{"compound": "Cr3Si-type Ta₃Pt", "method": "PET-OMAD-S (machine-learned potential)", "V/N [Å³/atom]": 16.9}
{"compound": "As1 K2 Pb2 Sb1", "space_group": "P3m1, no. 156", "method": "r²SCAN", "V/N [Å³/atom]": 35.8}
{"compound": "Cd1 Hg1 Mg1 Pb1 Se4", "space_group": "I4̄, no. 82", "method": "HSE06", "V/N [Å³/atom]": 30.9}
{"compound": "Te", "space_group": "C2", "method": "HSE06+D3(BJ)", "V/N [Å³/atom]": 31.4, "measured": "Te (P3121): volume = 34.00 Å³/atom (diffraction)"}
{"compound": "Ca1 I1 Mg1 Sb1", "space_group": "R3̄m, no. 166", "method": "r²SCAN+D3(BJ)", "V/N [Å³/atom]": 33.0}
{"compound": "Mn1 Sb1 Ti1", "space_group": "Pnma, no. 62", "method": "PBEsol", "V/N [Å³/atom]": 16.6}
{"compound": "MnCo4", "space_group": "I4/m", "method": "r²SCAN", "V/N [Å³/atom]": 11.4}
{"compound": "orthorhombic nickel germanide", "space_group": "Pnma, no. 62", "method": "r²SCAN", "V/N [Å³/atom]": 13.3, "measured": "volume = 13.40 Å³/atom (diffraction)"}
{"compound": "ZrAuAl", "space_group": "F-43m", "method": "r²SCAN", "V/N [Å³/atom]": 20.8}
{"compound": "Cu3 S1 Te3 V1", "space_group": "R3m, no. 160", "method": "r²SCAN", "V/N [Å³/atom]": 24.1}
{"compound": "orthorhombic LaTiO3", "space_group": "Pnma", "method": "r²SCAN", "V/N [Å³/atom]": 12.3, "measured": "volume = 12.52 Å³/atom (diffraction)"}
{"compound": "Al1 Cu4", "space_group": "I4/m, no. 87", "method": "EAM (force field)", "V/N [Å³/atom]": 12.9}
{"compound": "Ga1 Pd1 Y2", "space_group": "P4/mmm, no. 123", "method": "PBEsol", "V/N [Å³/atom]": 21.4}
{"compound": "F6 K1 Li1 Rh1 Tl1", "space_group": "F4̄3m, no. 216", "method": "MS-B86bl", "V/N [Å³/atom]": 14.6}
{"compound": "Ag8 Sn1", "space_group": "I4/mmm, no. 139", "method": "PET-OMat-S (machine-learned potential)", "V/N [Å³/atom]": 18.5}
{"compound": "Ga3NAsSb", "space_group": "Imm2", "method": "r²SCAN", "V/N [Å³/atom]": 20.1}
{"compound": "Ba4 Br1 H1 N2", "space_group": "R3̄m, no. 166", "method": "HSE06", "V/N [Å³/atom]": 26.6}
{"compound": "Al6 Cu2 Mo1 Nb3", "space_group": "P3m1, no. 156", "method": "PET-OMat-S (machine-learned potential)", "V/N [Å³/atom]": 15.0}
{"compound": "ordered PbSe₀.₅Te₀.₅", "space_group": "Pmm2, no. 25", "method": "SCAN+rVV10", "V/N [Å³/atom]": 31.9}
{"compound": "Ag2 Au2 K4 S1 Se3", "space_group": "Imm2, no. 44", "method": "r²SCAN", "V/N [Å³/atom]": 26.7}
{"compound": "Bi1 O1 Sb1 Sr4", "space_group": "Cmcm, no. 63", "method": "MACE-MPA-0 (machine-learned potential)", "V/N [Å³/atom]": 31.5}
{"compound": "Ge3 S2 Se1", "space_group": "Ima2, no. 46", "method": "rev-vdW-DF2", "V/N [Å³/atom]": 22.2}
{"compound": "Cd1 F6 Hf1", "space_group": "Fm3̄m, no. 225", "method": "HSE06", "V/N [Å³/atom]": 19.0}
{"compound": "Hg2NCl", "space_group": "P63/mmc", "method": "PBEsol", "V/N [Å³/atom]": 26.0}